Computed values

## ZnHg4Se2Te3 [I-4m2], +1% biaxial strain in the (001) plane
PBEsol results
volume per atom: 31.2 A^3/atom

## BiN2F5 [Immm]
LDA results
remark: doubtful
hole effective mass m_h* harmonically averaged over directions: 7.945 m0

## Sb2Se2Te [R-3m], -2% uniaxial strain along [0001]
r2SCAN+D4 results
volume per atom: 28.6 A^3/atom
measured: unstrained Sb2Se2Te (R3m): volume 28.79 Å³/atom (diffraction)

## Co-Pt-Cu compound Co2PtCu [Pmmm, orthorhombic]
r2SCAN results
volume per atom: 12.4 A^3/atom

## MgHg2ZnO4 [Pmm2]
r2SCAN+D4 results
remark: doubtful: it includes the strain energy of another functional's geometry
E_form: -1.14 eV/atom

## F3 P1 [Ama2, orthorhombic], +1.5% biaxial strain in the (100) plane
GW (G0W0@r2SCAN) results
theoretical smallest direct gap: 10.63 eV

## Cu2 Hg1 Si1 Te4 [Pmn21, orthorhombic]
HSE06 results
theoretical smallest direct gap: 0.946 eV

## C2 Si5 Sn1 [Pmm2, orthorhombic]
vdW-DF-cx results
E_form: 0.45 eV/atom